Simulation summary

| Crystal | Symmetry | System | observed | Functional | Remark | Result |
|---|---|---|---|---|---|---|
| ordered PbZr0.5Ti0.5O3 | Pmm2, #25 | N on the O site (N_O) (next to 2 Zr), 8.33% N | - | DFT-PBE | - | total magnetic moment per cell 0.926 Bohr magnetons |
| K4AgAuSb2 | C2/m, #12 | neutral Au antisite on the Ag site (Au_Ag), 32-atom cell | - | HSE06@PBE | - | computed HOMO-LUMO energy gap ΔEHL 1.515 eV |
| ordered In0.75Ga0.25Te0.25Se0.75 | P3m1, #156 | Bi on the Se site (Bi_Se) (site 3 of 3), 1 in 12 | - | DFT (LDA) | doubtful: it includes the strain energy of another functional's geometry | substitution energy 1.87 eV |
| NbWS3Se | Pmm2, #25 | - | - | vdW-DF-cx | - | volume per atom 19.1 Å³/atom |
| InGaSe2 | R3m | sheet, 4 layers | - | PBE0@PBE | - | computed direct band gap 1.718 eV |
| ordered ScTa0.5Nb0.5O4 | C2, #5 | - | - | DFT-r2SCAN | - | volume per atom 11.0 Å³/atom |
| Pb2TiSnO6 | I4mm, #107 | - | - | DFT-PBE | doubtful | arithmetic mean of the Voigt and Reuss shear moduli 19.26 GPa; Hill-averaged Young's modulus 52.68 GPa; ν_VRH 0.368 |
| GaAlPAs | P3m1 | neutral P-on-As antisite, 36-atom cell, from the pure elements | - | DFT-r2SCAN | - | formation enthalpy -0.24 eV |
| CoPt2Ni(110) | Pmmm, #47 | 6.5 Å film | - | MACE-MPA-0 (machine-learned potential) | - | surface energy 1.74 J m⁻² |
| iridium | - | slab model of the (111) surface, about 11 Å thick, with Ru for the outermost Ir | - | DFT-r2SCAN | - | N(E) within ~0.2 eV of EF 1.078 states/eV per atom |
| HfMoO5 | Cm, #8 | - | - | DFT-r2SCAN | - | ΔEf -2.75 eV/atom |
| PbGeO4 | Cmmm, #65 | Bi on the Pb site (Bi_Pb), 1 in 4 | - | rSCAN | doubtful: it includes the strain energy of another functional's geometry | substitution energy 0.11 eV |
| C15 ScAl2 | Fd-3m | neutral Al vacancy, 24-atom cell, Sc-rich | - | DFT-r2SCAN | - | formation enthalpy 1.29 eV |
| ordered HgSe0.4Te0.6 | Imm2, #44 | Al on the Hg site (Al_Hg) (site 3 of 3), 20% Al | - | PW91 | - | computed HOMO-LUMO energy gap ΔEHL 0.000 eV |
| tin monoxide | - | 2D sheet | - | HSE06+D3(BJ) | - | ionization potential (IP) 6.09 eV |
| ordered Mg0.5Zn0.5O | R-3m, #166 | neutral Mg monovacancy (V_Mg), 28-atom cell, from the pure elements | - | DFT-PBE | - | formation enthalpy 7.00 eV |
| MnPS3 | C2/m | Zn substituting for Mn, 1 in 6 | - | rev-vdW-DF2 | - | total magnetic moment per cell 5 Bohr magnetons; highest spin magnetic moment among all atomic sites 4.177 Bohr magnetons |
| ReO3-type tungsten trioxide | - | neutral H interstitial (H_i), 32-atom cell, W-rich | - | DFT-PBEsol | - | formation enthalpy 2.37 eV |
| zinc-blende ZnO | - | - | ZnO (P63mc): volume = 11.90 Å³/atom (298 K, diffraction) | DFT (LDA) | - | volume per atom 11.5 Å³/atom |
| ZrO2 | P42/nmc | (100) surface, 14.3 Å film | ZrO2 (phase not stated): electron affinity = 2.4 eV | DFT-r2SCAN | - | CBM depth below vacuum 2.02 eV |
| SrAg4Sb2 | R-3m, #166 | Se on the Sb site (Se_Sb), 1 in 8 | - | DFT-PBEsol | - | N(E) within ~0.4 eV of EF 0.210 states/eV per atom |
| AgAl5 | C2/m, #12 | Sn on the Al site (Sn_Al) (next to 2 Ag and 10 Al), 1 in 30 | - | DFT (LDA) | - | N(E) within ~0.4 eV of EF 0.367 states/eV per atom |
| ordered Ga0.6Al0.4P0.4As0.6(100) | Imm2, #44 | 6.0 Å film | - | PBEsol+D3(BJ) | doubtful: it includes the strain energy of another functional's geometry | surface energy 1.10 J m⁻² |
| Sn2Si4C5Ge | P3m1, #156 | - | - | DFT-PBEsol | - | N(E) within ~0.4 eV of EF 0.142 states/eV per atom |
| rock-salt YN | Fm-3m | (001) surface, 7.4 Å film | bulk YN (Fm-3m): smallest direct gap = 1.45 eV (powder, optical absorption edge) | DFT-PBE | - | computed direct band gap 0.366 eV |
| FeCo | - | slab model of the (110) surface, about 8 Å thick, with Ni for the outermost Co | - | DFT-PBEsol | - | average nearest-neighbour interatomic distance 2.397 Å; vertical distance between the top and bottom atoms 6.070 Å; separation between a replacement atom and the closest atom in the rest of the thin film 2.367 Å |
| MgZn5S3Te3 | Pm, #6 | Ga on the Zn site (Ga_Zn) (site 2 of 5), 1 in 10 | - | DFT-r2SCAN | - | computed widest band gap in the vicinity of the Fermi level 1.113 eV; computed HOMO-LUMO energy gap ΔEHL 0.000 eV |
| L10 NiPt | P4/mmm | neutral Ni vacancy, 32-atom cell | - | DFT-PBEsol | doubtful | total magnetic moment per cell 16.14 Bohr magnetons |
| AgCu3O2(0001) | R-3m, #166 | 9.4 Å film | - | DFT-PBE | - | ionization potential (IP) 5.37 eV |
| ordered In0.5Ga0.5N | Cm, #8 | - | - | PET-MAD-S 1.6+D3(BJ) (machine-learned potential) | - | ΔEf -0.39 eV/atom |
| SnSSe | P3m1 | neutral S vacancy (site 4 of 4), 36-atom cell | SnSSe (alloy, P-3m1): band gap = 1.59 eV (nanostructure, diffuse reflectance) | PBE0@PBE | - | computed widest band gap in the vicinity of the Fermi level 1.737 eV; computed HOMO-LUMO energy gap ΔEHL 1.737 eV |
| In2BSb3(100) | Imm2, #44 | 8.4 Å film | - | PET-MAD-S 1.6 (machine-learned potential) | - | surface energy 0.43 J m⁻² |